compound & space group & system & functional & remark & result & measured \\
\hline
ordered InAs0.75P0.25 & P-43m, #215 & - & GGA-PBEsol & doubtful & lowest optical phonon at the zone centre (negative if imaginary) 48.18 cm⁻¹ & - \\
titanium niobium nitride Ti3NbN4 & P4/mmm, #123 & +1.2% uniaxial strain along [110] & GGA-PBE & - & density of states within about 0.2 eV of the Fermi level 0.437 states/eV per atom; uniaxial stress, positive in tension 6.220 GPa & - \\
CaLa3In4 & I4mm & - & GGA-PBE & - & density of states at the Fermi level 0.995 states/eV per atom & - \\
AlPN2 & Pmma & - & rev-vdW-DF2 & - & density 3.048 g/cm³; mean distance to the nearest neighbour 1.742 Å; lattice constant a 5.685 Å; lattice constant b 3.312 Å; lattice constant c 4.975 Å; mean distance from the P site to its 3 nearest neighbours 1.737 Å & - \\
ordered In0.5Ga0.5Sb & P3m1, #156 & -1% uniaxial strain along [11-20] & HSE06 & doubtful: the step to a band edge, which was taken from another method's bands, may not hold here & calculated band gap 0.00 eV & unstrained In0.5Ga0.5Sb (alloy, F-43m): band gap 0.43 eV \\
lanthanum yttrium ruthenium silicide LaYRu6Si4 & Pmmm, #47 & -3% biaxial strain in the (010) plane & GGA-PBEsol & - & volume 15.5 Å³ per atom & - \\
Ge2PbSe5Si & Cm, #8 & - & MACE-MPA-0 (machine-learned potential) & without LO-TO splitting & top optical phonon 267 cm⁻¹ & - \\
zinc-blende GaN & - & at 3 GPa & GW (G0W0@LDA) & - & calculated band gap 2.89 eV & GaN (zincblende, F-43m) at ambient pressure: band gap 3.3 eV (0 K) \\
Hf2Ni3Ge & P63/mmc & - & GGA-PBE & - & lattice constant a 5.024 Å; lattice constant c 7.867 Å & - \\
Ti-Ta-Nb-Al compound TiTa2NbAl8 & Imm2, #44 & - & PET-OMAD-S (machine-learned potential) & without LO-TO splitting & top optical phonon 354 cm⁻¹ & - \\
Ir-Ag compound IrAg3 & Pmm2, #25 & on the lattice of CoAg3 & GGA-PBEsol & - & density of states within about 0.2 eV of the Fermi level 0.728 states/eV per atom & - \\
O2PbRuS & P4/mmm, #123 & - & GGA-PBE & - & volume 15.5 Å³ per atom & - \\
B2 NiMn & Pm-3m & - & GGA-PBEsol & - & bulk modulus 174 GPa & - \\
Ti2Al3C4 & P63/mmc & - & GGA-PBE & - & volume 10.9 Å³ per atom & - \\
KAsF6 & R-3 & - & GGA-PBE & doubtful & volume 17.6 Å³ per atom & KAsF6 (R-3m): volume 14.11 Å³/atom (diffraction) \\
Cs2F6Ge & Fm-3m, #225 & - & HSE06@PBE & - & calculated smallest direct gap 8.300 eV & - \\